PBEsol predicts that NiScLaO4 (space group I4mm) has a DOS within ~0.2 eV of EF of 0.259 states/eV per atom, a degree of spin polarisation around EF of -61.49 % and a max. atomic spin moment ms of 0.322 μB.
r2SCAN predicts that Al2NiRu (space group P4/mmm) (ε_[001] = +1.6%, uniaxial) has a DOS within ~0.2 eV of EF of 0.338 states/eV per atom, an average Fermi velocity of 5.399 10⁵ m/s, a ΔE vs. the undeformed cell of 2.840 meV/atom and a longitudinal stress in uniaxial tension (+) or compression (−) of 4.278 GPa.
LDA predicts that NiAs-type manganese telluride ((0001) in-plane biaxial strain of -3%, no out-of-plane cell relaxation) (remark: doubtful) has a DOS within ~0.2 eV of EF of 0.297 states/eV per atom.
revPBE predicts that TiHf3N4 (space group Pm-3m) has a DOS within ~0.2 eV of EF of 0.405 states/eV per atom, a VRH shear modulus G of 161.0 GPa, a Young's modulus E in the Hill approximation of 400.3 GPa, a C11 of 553.4 GPa, a C12 of 113.1 GPa and a C44 of 130.3 GPa.
PBEsol gives Zr6FeTe2 (space group P-62m) (+1.5% shear strain between [0001] and [11-20]) a DOS within ~0.2 eV of EF of 0.856 states/eV per atom, a ΔE vs. the undeformed cell of 1.136 meV/atom and a shearing stress (τ) of 1.163 GPa.
LAK gives Sr2N (space group R-3m) (on the lattice of Ca2N) a DOS within ~0.2 eV of EF of 0.322 states/eV per atom and an average Fermi velocity of 4.578 10⁵ m/s.
PBE predicts that Pt2SSe3 (space group Cm) (+1.6% biaxial strain in the (100) plane) has a DOS within ~0.2 eV of EF of 0.195 states/eV per atom.
WC gives Co6NbTa (space group P4/mmm) (ε_[001] = +4.5%, uniaxial) a DOS within ~0.2 eV of EF of 1.067 states/eV per atom.
PBE gives β-iron monoboride (ε_[010] = +1.5%, uniaxial) a DOS within ~0.2 eV of EF of 0.809 states/eV per atom, a degree of spin polarisation around EF of -72.63 %, a max. atomic spin moment ms of 1.220 μB, a ΔE vs. the undeformed cell of 1.432 meV/atom and a longitudinal stress in uniaxial tension (+) or compression (−) of 3.750 GPa. When unstrained FeB (Pnma) is measured, the ordered moment is 1.1 μB (for Fe, 4 K, magnetisation).
vdW-DF-cx gives Ni3Co (space group Cmmm) ((001) plane strained biaxially by -2%) a DOS within ~0.2 eV of EF of 1.368 states/eV per atom, an average Fermi velocity of 2.423 10⁵ m/s, a degree of spin polarisation around EF of -77.60 % and a max. atomic spin moment ms of 1.618 μB. Experiment gives unstrained Ni3Co (Fm-3m) an ordered moment of 1.9 μB (for Co, neutron diffraction).
PBEsol gives Zn2LiAu (space group Fm-3m) a DOS within ~0.2 eV of EF of 0.259 states/eV per atom and an average Fermi velocity of 12.45 10⁵ m/s.
PBE predicts that AlInTi4O2 (space group P-6m2) has a DOS within ~0.2 eV of EF of 0.657 states/eV per atom.
PBEsol predicts that PdPtFe2 (space group Cmmm) has a DOS within ~0.2 eV of EF of 0.646 states/eV per atom, an average Fermi velocity of 4.359 10⁵ m/s, a degree of spin polarisation around EF of -44.57 %, a max. atomic spin moment ms of 2.859 μB, a free-carrier plasma energy averaged over all directions of 6.100 eV and a (ρλ)_avg over directions of 8.192 10⁻¹⁶ Ω m².
LDA+SOC gives iron (space group Fm-3m) (remark: doubtful) a DOS within ~0.2 eV of EF of 1.601 states/eV per atom and an average Fermi velocity of 3.784 10⁵ m/s.
PBE gives Ca3Ba (space group Fm-3m) (remark: doubtful) a DOS within ~0.2 eV of EF of 1.497 states/eV per atom and an average Fermi velocity of 2.086 10⁵ m/s.
MS2 gives IrCu2Al6 (space group I4/mmm) (at 3 GPa) a DOS within ~0.2 eV of EF of 0.329 states/eV per atom.
PBE predicts that Sn2In3AuAg2 (space group Pm) (lattice fixed to that of Ag2CuIn3Sn2) has a DOS within ~0.2 eV of EF of 0.353 states/eV per atom.
PBEsol predicts that CoRu (space group Pm) ((001) plane strained biaxially by -0.75%) has a DOS within ~0.2 eV of EF of 1.327 states/eV per atom, a degree of spin polarisation around EF of -8.34 %, a max. atomic spin moment ms of 1.388 μB, a ΔE vs. the undeformed cell of 2.752 meV/atom and an average in-plane stress (tensile positive) of -5.035 GPa.
WC predicts that PtTiSe2Te2 (space group P-3m1) has a DOS within ~0.2 eV of EF of 0.586 states/eV per atom, a degree of spin polarisation around EF of 43.19 % and a max. atomic spin moment ms of 0.259 μB.
PBE gives IrMgBa2O6 (space group Fm-3m) (at 10 gigapascals) (remark: not the ground state; doubtful: the run may have ended in a false, metastable or unconverged electronic or spin state) a DOS within ~0.2 eV of EF of 0.801 states/eV per atom and a max. atomic spin moment ms of 0.000 μB.
rev-vdW-DF2 gives ReTe2 (space group P-3m1) a DOS within ~0.2 eV of EF of 0.668 states/eV per atom, an average Fermi velocity of 3.304 10⁵ m/s, a degree of spin polarisation around EF of 60.18 %, a max. atomic spin moment ms of 1.008 μB and an energy difference ΔE with respect to the trigonal prismatic 2H phase of 105.0 meV/atom.
MS2 gives Al3NPSb (space group Cm) a DOS within ~0.2 eV of EF of 0.137 states/eV per atom.
PBE gives LiHfZr2 (space group Pmm2) a DOS within ~0.2 eV of EF of 1.224 states/eV per atom and an average Fermi velocity of 2.442 10⁵ m/s.
rSCAN predicts that TiZrGe2 (space group Pmmn) has a DOS within ~0.2 eV of EF of 0.358 states/eV per atom.
PBE gives PbAgGd (space group P63/mmc) (remark: doubtful) a DOS within ~0.2 eV of EF of 0.713 states/eV per atom and a degree of spin polarisation around EF of -41.47 %.
LDA predicts that VTiO4 (space group I-4m2) has a DOS within ~0.2 eV of EF of 0.561 states/eV per atom, a degree of spin polarisation around EF of 86.81 % and a max. atomic spin moment ms of 0.691 μB.
r²SCAN+rVV10 predicts that Sn2Si3Ge5 (space group R3m) has a DOS within ~0.2 eV of EF of 0.040 states/eV per atom.
LAK gives hexagonal close-packed platinum ((0001) plane strained biaxially by +1.5%) a DOS within ~0.2 eV of EF of 1.924 states/eV per atom, an average Fermi velocity of 3.654 10⁵ m/s, a ΔE vs. the undeformed cell of 7.621 meV/atom and an average in-plane stress (tensile positive) of 4.812 GPa.
PBEsol gives IrSr2O2S2 (space group I4/mmm) (remark: doubtful) a DOS within ~0.2 eV of EF of 0.562 states/eV per atom.
PBEsol gives MnRu3 (space group P4/mmm) (on the lattice of MnFe3) a DOS within ~0.2 eV of EF of 1.169 states/eV per atom, an average Fermi velocity of 3.411 10⁵ m/s, a degree of spin polarisation around EF of 17.14 %, a max. atomic spin moment ms of 1.836 μB, a free-carrier plasma energy averaged over all directions of 7.860 eV and a basal-plane Drude plasma energy ħω_p of 8.114 eV.
LDA gives vanadium nitride (space group Fm-3m) (lattice fixed to that of NbN) a DOS within ~0.2 eV of EF of 1.283 states/eV per atom, a degree of spin polarisation around EF of 47.07 % and a max. atomic spin moment ms of 0.878 μB.
LDA predicts that TiReFeIr (space group P4mm) (remark: doubtful) has a DOS within ~0.2 eV of EF of 0.909 states/eV per atom and a degree of spin polarisation around EF of 7.00 %.